First-principles data

As measured, CaF2 (Fm-3m) has an electronic permittivity of 2.02 (295 K, infrared reflectivity) and a refractive index of 1.434 (fluorspar, at 589 nm). As measured, CaF2 (Fm-3m) has a size of the birefringence of 0.0025 (evaporated film, from columnar microstructure, optic axis normal to film). Within LDA, CaF2 (space group Fm-3m) is found to have a direction-averaged optical dielectric constant of 2.359, a directionally averaged long-wavelength refractive index of 1.536 and a ne − no of 0.000.
ordered Mg0.2Hg0.2Zn0.6S (space group R3m, #160) (on the lattice of CdHgZn3S5) was studied in PBEsol (remark: doubtful), where its direction-averaged optical dielectric constant equals 6.388 and its directionally averaged long-wavelength refractive index equals 2.527.
Cs5CuSb2 (space group R-3m, #166) was studied in r2SCAN, where its direction-averaged optical dielectric constant equals 6.254 and its directionally averaged long-wavelength refractive index equals 2.501.
Within PBEsol, CsCl3 (space group R-3m, #166) (on the lattice of CsBr3) is found to have a direction-averaged optical dielectric constant of 2.945, a directionally averaged long-wavelength refractive index of 1.716 and a ne − no of 0.518.
Within r2SCAN, ordered CsPbI2.5Br0.5 (space group Amm2, #38) is found to have a direction-averaged optical dielectric constant of 4.812 and a directionally averaged long-wavelength refractive index of 2.194.
Ca3PF3 (space group P21/m) was studied in r2SCAN (remark: doubtful), where its direction-averaged optical dielectric constant equals 3.687 and its directionally averaged long-wavelength refractive index equals 1.920.
When unstrained KNbO3 (Amm2) is measured, the electronic permittivity is 4.69 and the refractive index is 2.33 (at 633 nm). KNbO3 (space group Amm2) (+2.25% shear strain between [001] and [100]) was studied in LDA, where its direction-averaged optical dielectric constant equals 5.324 and its directionally averaged long-wavelength refractive index equals 2.307.
Within PBEsol, Ba2TlVO6 (space group Fm-3m, #225) is found to have a direction-averaged optical dielectric constant of 7.011, a directionally averaged long-wavelength refractive index of 2.648 and a ne − no of 0.000.
Within r2SCAN, ordered AgCdI2.5Cl0.5 (space group Cm, #8) is found to have a direction-averaged optical dielectric constant of 4.329 and a directionally averaged long-wavelength refractive index of 2.081.
RbKTl2Cl4 (space group P2/m) was studied in PBEsol, where its direction-averaged optical dielectric constant equals 3.221 and its directionally averaged long-wavelength refractive index equals 1.795.
Zn3S2Te (space group I-4m2) was studied in PBEsol (remark: doubtful), where its direction-averaged optical dielectric constant equals 7.281, its average κL at 300 K equals 12.12 W/(m·K), its lattice thermal conductivity perpendicular to the c axis at 300 K equals 14.11 W/(m·K), its κl,avg (300 K, no isotope scattering) equals 12.84 W/(m·K) and its directionally averaged long-wavelength refractive index equals 2.698.
LiZn2GaS4 (space group I-42m, #121) (at 15 GPa) was studied in SOGGA, where its direction-averaged optical dielectric constant equals 5.765, its directionally averaged long-wavelength refractive index equals 2.401 and its ne − no equals 0.017.
InAl4SbAs4 (space group Imm2) (at 6 GPa) was studied in r2SCAN+D4 (remark: doubtful), where its direction-averaged optical dielectric constant equals 9.019 and its directionally averaged long-wavelength refractive index equals 3.003.
AgBSSe (space group I2_12_12_1, #24) was studied in r2SCAN+D4, where its direction-averaged optical dielectric constant equals 7.701 and its directionally averaged long-wavelength refractive index equals 2.775.
Cs2PtF4Cl2 (space group I4/mmm, #139) was studied in LDA, where its direction-averaged optical dielectric constant equals 2.857, its directionally averaged long-wavelength refractive index equals 1.690 and its ne − no equals 0.171.
Within PBEsol, Ba4Sr2ZrO8 (space group I4/mmm, #139) is found to have a direction-averaged optical dielectric constant of 3.911, a directionally averaged long-wavelength refractive index of 1.978 and a ne − no of 0.004.
Measurements on MgSe (phase not stated) find a refractive index of 2.44 (at 589 nm). Measurements on MgSe (rock-salt, Fm-3m) find an electronic permittivity of 5.95. Within r2SCAN+D3(BJ), magnesium selenide (MgSe) (space group Cmc2_1, #36) is found to have a direction-averaged optical dielectric constant of 4.235 and a directionally averaged long-wavelength refractive index of 2.058.
Within PBEsol, In2Ti2O7 (space group C2/m, #12) is found to have a direction-averaged optical dielectric constant of 4.577 and a directionally averaged long-wavelength refractive index of 2.139.
MgB2Se2S2 (space group Cm, #8) was studied in r2SCAN+D3(BJ)-ATM, where its direction-averaged optical dielectric constant equals 5.473 and its directionally averaged long-wavelength refractive index equals 2.339.
Within r2SCAN, ordered Cs0.5Rb0.5CaSb (space group P4mm, #99) is found to have a direction-averaged optical dielectric constant of 5.479, a directionally averaged long-wavelength refractive index of 2.341 and a ne − no of -0.135.
Within r2SCAN, RbTaSCl4 (space group C2, #5) is found to have a direction-averaged optical dielectric constant of 3.228 and a directionally averaged long-wavelength refractive index of 1.797.
Within r2SCAN+D3(BJ)-ATM, Mg2Cd4S3Se3 (space group P3m1) is found to have a direction-averaged optical dielectric constant of 5.174 and a directionally averaged long-wavelength refractive index of 2.275.
Cd2Zn3Se4Te (space group Imm2) (on the lattice of Mg2Zn3Se4Te) was studied in PBEsol (remark: doubtful), where its direction-averaged optical dielectric constant equals 8.117 and its directionally averaged long-wavelength refractive index equals 2.849.
Within r2SCAN+D4, SrLu2Se4 (space group Fd-3m, #227) is found to have a direction-averaged optical dielectric constant of 5.113, a directionally averaged long-wavelength refractive index of 2.261 and a ne − no of 0.000.
NaRhTe2 (space group R-3m) was studied in PBEsol (remark: doubtful), where its direction-averaged optical dielectric constant equals 20.77 and its directionally averaged long-wavelength refractive index equals 4.558.
Al7GaC2O8 (space group Cm) was studied in r2SCAN+D4, where its direction-averaged optical dielectric constant equals 3.213 and its directionally averaged long-wavelength refractive index equals 1.792.
Experimentally, ZnSiO3 (amorphous) has a refractive index of 1.65 (at 589 nm). ZnSiO3 (space group R3c) was studied in r2SCAN+D3(BJ)-ATM, where its direction-averaged optical dielectric constant equals 3.716, its directionally averaged long-wavelength refractive index equals 1.928 and its ne − no equals -0.026.
Rb2GeClBr3 (space group Immm, #71) was studied in PBEsol (remark: doubtful), where its direction-averaged optical dielectric constant equals 5.021 and its directionally averaged long-wavelength refractive index equals 2.241.
Measurements on CdS (P63mc) find an electronic permittivity of 5.25 (average over crystal directions) and a refractive index of 2.529 (wurtzite). Within PBEsol, hexagonal cadmium(II) sulfide (remark: doubtful) is found to have a direction-averaged optical dielectric constant of 6.259 and a directionally averaged long-wavelength refractive index of 2.502.
La6N2O2SeS3 (space group Cm, #8) was studied in PBEsol, where its direction-averaged optical dielectric constant equals 6.452 and its directionally averaged long-wavelength refractive index equals 2.540.
Within EV93, ordered TiPtGe0.5Sn0.5 (space group R3m, #160) (remark: doubtful) is found to have a direction-averaged optical dielectric constant of 19.47 and a directionally averaged long-wavelength refractive index of 4.413.
Within r2SCAN, Ba2WO5 (space group C2/c, #15) is found to have a direction-averaged optical dielectric constant of 4.346 and a directionally averaged long-wavelength refractive index of 2.085.